Calculated properties

Q: What does PBE give for AuCdSn2 in P-6m2 (P-6m2 ordered phase, 25% dissimilar pairs)?
A: The enthalpy of formation is -0.04 eV per atom.

Task: estimate the revPBE result for Ga7P4As3 in R3 ((0001) biaxial strain, ε = +0.5%).
Answer: calculated minimum direct band gap 1.271 eV

Q: What does PET-OMat-S (machine-learned potential) give for SrCaTiSnO6 in I-4?
A: The atomic volume is 12.6 Å³ per atom.

Q: What does PET-OMat-S (machine-learned potential) give for In2PAs in P3m1?
A: The atomic volume is 28.0 Å³ per atom.

Q: What does PBE give for WCu in P4/mmm ((001) biaxial strain, ε = -1%)?
A: The electronic density of states near the Fermi level (within about 0.2 eV) is 0.762 states/eV per atom, the Fermi velocity averaged over the Fermi surface is 5.054 10⁵ m/s and the strain energy is 2.571 meV atom⁻¹.

Q: What does PBE give for CsCl-type CsAu (+2% [110] uniaxial strain, lateral dimensions fixed) (remark: without LO-TO splitting)?
A: The top zone-centre optical mode is 47 1/cm.

Task: estimate the Tersoff (force field) result for GeSi3 in P3m1 (under uniaxial strain of +0.8% in the [0001] direction) (remark: without LO-TO splitting).
Answer: top zone-centre optical mode 515 1/cm
Experimentally, Si0.75Ge0.25 (diamond-type random alloy, Fd-3m) has a highest zone-centre phonon of 502 cm⁻¹ (film, 300 K, Raman scattering).

Task: estimate the PBEsol result for Ta3VC4 in P21/m ((001) biaxial strain, ε = +1%).
Answer: atomic volume 10.6 Å³ per atom

Q: What does EAM (force field) give for NiCu5Al2 in R-3m (-1% biaxial strain in the (11-20) plane)?
A: The atomic volume is 12.9 Å³ per atom.

Task: estimate the PBEsol result for rutile TiO2 in P42/mnm (at a pressure of 7.5 GPa).
Answer: density ρ 4.405 g/cm3, mean NN distance 1.931 Å and minimum Ti–neighbor distance d_min 1.931 Å
Measurements on TiO2 (rutile, P42/mnm) at ambient pressure find a density of 4.17 g/cm³.

Q: What does PBEsol give for Hf2SiGeO8 in P2/m?
A: The calculated E_gap is 1.74 eV.

Task: estimate the PBE result for WP in P-6m2.
Answer: density ρ 12.17 g/cm3, mean NN distance 2.468 Å, cell length a 3.244 Å, length of lattice vector c 3.215 Å and average W-site bond length (6 nearest neighbors) 2.468 Å
When WP (MnP-type, Pnma) is measured, the density is 12.3 g/cm³.

Q: What does LDA give for CsCl-type ZrZn (remark: without LO-TO splitting)?
A: The top zone-centre optical mode is 182 1/cm.

Q: What does PBEsol give for cubic perovskite KMnF3 in Pm-3m (ε_biax = +2% in the (001) plane, all other strains zero)?
A: The largest single-site spin moment (m_max) is 4.382 μ_B, the strain energy is 4.644 meV atom⁻¹ and the ⟨σ∥⟩ (tension positive) is 2.949 GPa.
Experimentally, unstrained KMnF3 (perovskite, Pm-3m) has an ordered moment of 5.1 μB (for Mn, neutron diffraction).

Task: estimate the r2SCAN result for Na2PdC2 in P-3m1 (at a pressure of 10 GPa).
Answer: reciprocal of the direction-averaged inverse hole effective mass 1.582 m0

Task: estimate the PET-MAD-S 1.6 (machine-learned potential) result for wurtzite MgTe in P63mc ((0001) biaxial strain, ε = -1.2%).
Answer: strain energy 1.882 meV atom⁻¹ and ⟨σ∥⟩ (tension positive) -0.727 GPa

Task: estimate the PET-MAD-S 1.6 (machine-learned potential) result for AgAl in Pmmn ((010) biaxial strain, ε = -1.2%) (remark: without LO-TO splitting).
Answer: top zone-centre optical mode 275 1/cm

Task: estimate the PBEsol result for La3In in P63/mmc (-2.4% biaxial strain in the (10-10) plane).
Answer: electronic density of states near the Fermi level (within about 0.2 eV) 1.232 states/eV per atom, strain energy 8.036 meV atom⁻¹ and ⟨σ∥⟩ (tension positive) -1.806 GPa

Q: What does r2SCAN give for ZrZn3 in I4/mmm?
A: The atomic volume is 16.3 Å³ per atom.

Task: estimate the LDA result for Pb3ZnS2Se2 in Cm (remark: without LO-TO splitting).
Answer: top zone-centre optical mode 317 1/cm

Task: estimate the MACE-MPA-0 (machine-learned potential) result for In2GaAlS6 in P-6m2 (remark: without LO-TO splitting).
Answer: top zone-centre optical mode 404 1/cm

Task: estimate the MACE-MPA-0 (machine-learned potential) result for In6PAs5 in P3m1.
Answer: elastic stiffness constant C44 18.71 GPa, Poisson's ratio (Hill) 0.326, empirically predicted hardness HV 3.274 GPa, polycrystalline longitudinal sound velocity 4.025 km/s, speed of sound (shear waves, polycrystal) 2.043 km/s and Debye temperature (elastic) 221.5 K

Q: What does PBEsol give for Pb2HfZrO6 in P4/mmm (remark: doubtful)?
A: The reciprocal of the direction-averaged inverse hole effective mass is 0.469 m0.

Task: estimate the GLLB-SC result for In2GaP3 in Imm2 (under uniaxial strain of -0.75% in the [100] direction).
Answer: conduction-band effective mass 0.11 m0